Fe3RhN (space group Pm-3m), -0.8% biaxial strain in the (111) plane / LDA / mean atomic volume: 10 A^3/atom
TiWO5 (space group Amm2) / GGA-PBEsol / mean atomic volume: 13 A^3/atom
ordered In0.8Al0.2N (space group C2/m), +1% biaxial strain in the (001) plane / GFN1-xTB (tight binding) / mean atomic volume: 14 A^3/atom
rock-salt AlSb (space group Fm-3m) / r²SCAN / mean atomic volume: 24 A^3/atom [experimental value: AlSb (F-43m): volume = 28.86 Å³/atom (diffraction)]
Nb2W3C2N3 (space group P-6m2), -1% biaxial strain in the (0001) plane / MACE-MPA-0 (machine-learned potential) / mean atomic volume: 10 A^3/atom
Cr2CN (space group R-3m), no spin / GGA-PBE / mean atomic volume: 8 A^3/atom
ordered Ga0.5Al0.5N (space group P4/mmm), -2% uniaxial strain along [001] / GGA-PBE / mean atomic volume: 9 A^3/atom
epsilon-FeSi-type NiSi, +0.8% biaxial strain in the (001) plane / LDA / mean atomic volume: 11 A^3/atom [experimental value: unstrained NiSi (Pnma): volume = 12.09 Å³/atom (diffraction)]
ZrSn3S8 (space group R-3m), -0.8% uniaxial strain along [0001] / PET-OMat-S (machine-learned potential) / mean atomic volume: 24 A^3/atom
WCu (space group Pm-3m) / PET-OMat-S (machine-learned potential) / mean atomic volume: 14 A^3/atom
La2PdCuSb4 (space group P-4m2), +3% biaxial strain in the (001) plane / GGA-PBEsol / mean atomic volume: 25 A^3/atom
2H-CuGaO2 (space group P63/mmc) / GGA-PBEsol / mean atomic volume: 11 A^3/atom [experimental value: CuGaO2 (R-3m): volume = 11.32 Å³/atom (diffraction)]
TaNbO5 (space group Pm), -1% uniaxial strain along [001] / LDA / mean atomic volume: 13 A^3/atom
Pd2GeIn (space group C222) / GGA-PBEsol / mean atomic volume: 17 A^3/atom
CsCl-type NbRu / GGA-PBEsol / mean atomic volume: 15 A^3/atom [experimental value: volume = 16.14 Å³/atom (diffraction)]
LaRhGa3 (space group I4mm) / rev-vdW-DF2 / mean atomic volume: 20 A^3/atom